First-principles data

TaCo2Al [Fm-3m]
functional: r2SCAN
lattice constant a: 5.921 Å
density: 10.43 g/cm³
mean distance to the nearest neighbour: 2.564 Å
shortest distance from Ta to its first shell of neighbours: 2.564 Å
longest distance from Ta to its first shell of neighbours: 2.564 Å
experimental value: a = 5.931 Å (powder, X-ray diffraction)

SnCl2 [C2/m, #12], -1.2% isotropic strain within the (100) plane
functional: r2SCAN+rVV10
lattice constant a: 12.54 Å
lattice constant b: 4.117 Å
lattice constant c: 9.405 Å
density: 3.893 g/cm³
mean distance to the nearest neighbour: 2.733 Å
shortest distance from Cl to its first shell of neighbours: 2.632 Å
experimental value: unstrained SnCl2 (Pnma): density 3.95 g/cm³ (given as specific gravity)

ZrTi2C [C2/m]
functional: r2SCAN
lattice constant a: 4.706 Å
lattice constant b: 8.758 Å
lattice constant c: 3.092 Å
density: 5.185 g/cm³
mean distance to the nearest neighbour: 2.158 Å
mean distance from C to its 4 nearest neighbours: 2.093 Å

TiSiO4 [I-4, #82], +2% isotropic strain within the (001) plane
functional: PBEsol
lattice constant a: 5.703 Å
lattice constant c: 7.668 Å
density: 1.864 g/cm³
mean distance to the nearest neighbour: 1.661 Å
shortest distance from O to its first shell of neighbours: 1.632 Å
longest distance from O to its first shell of neighbours: 1.804 Å

AlB4N5 [Imm2, #44]
functional: r2SCAN
lattice constant a: 2.657 Å
lattice constant b: 13.40 Å
lattice constant c: 3.771 Å
density: 3.470 g/cm³
mean distance to the nearest neighbour: 1.593 Å
shortest distance from B to its first shell of neighbours: 1.545 Å

La3Bi2Te [Immm, #71]
functional: r2SCAN
lattice constant a: 4.676 Å
lattice constant b: 6.604 Å
lattice constant c: 14.01 Å
density: 7.387 g/cm³
mean distance to the nearest neighbour: 3.294 Å

ordered CdS0.5Se0.25Te0.25 [R3m, #160], uniaxially strained by +0.75% along [1-100]
functional: r2SCAN
lattice constant a: 4.338 Å
lattice constant c: 42.33 Å
density: 5.231 g/cm³
mean distance to the nearest neighbour: 2.606 Å
shortest distance from Cd to its first shell of neighbours: 2.535 Å
longest distance from Cd to its first shell of neighbours: 2.825 Å

C2ClNO [P-1, #2], P = 1.5 GPa
functional: r2SCAN+D3(BJ)
remark: doubtful
lattice constant a: 3.742 Å
change in volume: -11.82 %